Calculated properties

PbSi₅Ge₆ in P3m1
functional: PBEsol
remark: doubtful
density of states within about 0.4 eV of the Fermi level: 0.128 states/eV per atom

In₂Ag₉Au in Cmmm, at 6 GPa
functional: LDA
density of states within about 0.4 eV of the Fermi level: 0.281 states/eV per atom

TaNb2TiCo8 in P3m1, +1.5% uniaxial strain along [0001]
functional: r2SCAN
remark: doubtful
density of states within about 0.4 eV of the Fermi level: 1.277 states/eV per atom
spin polarisation near the Fermi level: -18.82 %
largest spin moment on one atom: 1.619 μB

B2 MgAg in Pm-3m
functional: WC
density of states within about 0.4 eV of the Fermi level: 0.286 states/eV per atom

AlTa₅C₆ in Pmmm
functional: r2SCAN+rVV10
density of states within about 0.4 eV of the Fermi level: 0.261 states/eV per atom

Ti8Si5Ge3 in C2/m, -1% biaxial strain in the (100) plane
functional: RPBE
remark: doubtful: the average over energy may be far from the value at the Fermi level itself, and can even change the other way
density of states within about 0.4 eV of the Fermi level: 0.574 states/eV per atom

Ni₉Pt₂Pd in P4/mmm
functional: LDA
density of states within about 0.4 eV of the Fermi level: 1.559 states/eV per atom
spin polarisation near the Fermi level: -58.60 %
largest spin moment on one atom: 0.765 μB

Fe₄B₃ in C2/c
functional: PBEsol
density of states within about 0.4 eV of the Fermi level: 0.677 states/eV per atom
spin polarisation near the Fermi level: -29.30 %
largest spin moment on one atom: 1.644 μB

Ta₃HfO₈ in Pmmm, -3% uniaxial strain along [010]
functional: PBE
density of states within about 0.4 eV of the Fermi level: 0.421 states/eV per atom

Mo₃VC₂ in Pc, -2% biaxial strain in the (001) plane
functional: LDA
density of states within about 0.4 eV of the Fermi level: 0.554 states/eV per atom

RuCo2TiSi8 in P4/mmm
functional: PBEsol
density of states within about 0.4 eV of the Fermi level: 0.289 states/eV per atom

Nb₅P₆ in P6₃/mcm
functional: LAK
density of states within about 0.4 eV of the Fermi level: 0.414 states/eV per atom

TaNbMo2Ni12 in Pmm2
functional: LDA
density of states within about 0.4 eV of the Fermi level: 0.684 states/eV per atom

Zr₅HfN₆ in Pmmm
functional: PBEsol
density of states within about 0.4 eV of the Fermi level: 0.314 states/eV per atom

Ni₃CoHf₆Si₆ in Cm, +1.5% biaxial strain in the (001) plane
functional: PBEsol
density of states within about 0.4 eV of the Fermi level: 0.526 states/eV per atom
mean in-plane stress, positive in tension: 5.054 GPa

V₅B₂Si in I4/mcm, +1.2% uniaxial strain along [100]
functional: optB88-vdW
density of states within about 0.4 eV of the Fermi level: 0.506 states/eV per atom

TiNbHf₂O₈ in P4̄2m, +1.6% uniaxial strain along [001], other dimensions held
functional: PBE
remark: doubtful
density of states within about 0.4 eV of the Fermi level: 0.204 states/eV per atom
spin polarisation near the Fermi level: 48.80 %

Ti4S3Se4Te in P3m1
functional: r2SCAN+rVV10
density of states within about 0.4 eV of the Fermi level: 0.365 states/eV per atom

CrPdO₂ in C2/m, -3% uniaxial strain along [010]
functional: r2SCAN
density of states within about 0.4 eV of the Fermi level: 0.157 states/eV per atom
largest spin moment on one atom: 2.229 μB
lab value: unstrained CrPdO2 (delafossite, R-3m): ordered moment 2.2 μB (single crystal, for Cr, 2 K, single-crystal neutron diffraction)

ordered Ta₅Ge₁.₅Si₁.₅ in Fmm2, +3% uniaxial strain along [001]
functional: PBE
density of states within about 0.4 eV of the Fermi level: 0.504 states/eV per atom
energy relative to the unstrained cell: 13.26 meV/atom
uniaxial stress, positive in tension: 8.559 GPa

MoSiC₂ in P3m1
functional: WC
density of states within about 0.4 eV of the Fermi level: 0.408 states/eV per atom

ordered Ta₀.₅Nb₀.₅C in P6̄
functional: PBEsol
density of states within about 0.4 eV of the Fermi level: 0.528 states/eV per atom

Co6GeSi5 in Pmm2, -1.5% uniaxial strain along [001]
functional: PBE
density of states within about 0.4 eV of the Fermi level: 0.627 states/eV per atom
spin polarisation near the Fermi level: -7.43 %
largest spin moment on one atom: 0.486 μB

Pt7PdGeSi7 in Pm, +1.5% uniaxial strain along [001], other dimensions held
functional: r2SCAN
density of states within about 0.4 eV of the Fermi level: 0.266 states/eV per atom
energy relative to the unstrained cell: 2.802 meV/atom
uniaxial stress, positive in tension: 3.995 GPa

β-cobalt
functional: PBE
remark: doubtful
density of states within about 0.4 eV of the Fermi level: 2.254 states/eV per atom

Sn₃TiS₈ in Cmmm, at 1.5 GPa
functional: rev-vdW-DF2
density of states within about 0.4 eV of the Fermi level: 0.387 states/eV per atom

ReWS₂Se₂ in Pm, +1.5% biaxial strain in the (001) plane
functional: r2SCAN
density of states within about 0.4 eV of the Fermi level: 0.389 states/eV per atom

ReMo₃S₄Se₄ in Pm, +2.4% biaxial strain in the (001) plane
functional: TPSS
density of states within about 0.4 eV of the Fermi level: 0.278 states/eV per atom

CuTiPtMo₉ in P4mm, on the lattice of Mo9PtNiCu
functional: PBE
density of states within about 0.4 eV of the Fermi level: 0.872 states/eV per atom

InAgO in Cmme, at 15 GPa
functional: r2SCAN
density of states within about 0.4 eV of the Fermi level: 0.143 states/eV per atom

B₂NP in P3m1
functional: GFN1-xTB (tight binding)
remark: doubtful: it relaxed to a cell whose proportions differ from the given one's by over 8%
density of states within about 0.4 eV of the Fermi level: 0.236 states/eV per atom

NbSSe in P3m1
functional: PBE+D3(BJ)
remark: doubtful
density of states within about 0.4 eV of the Fermi level: 0.690 states/eV per atom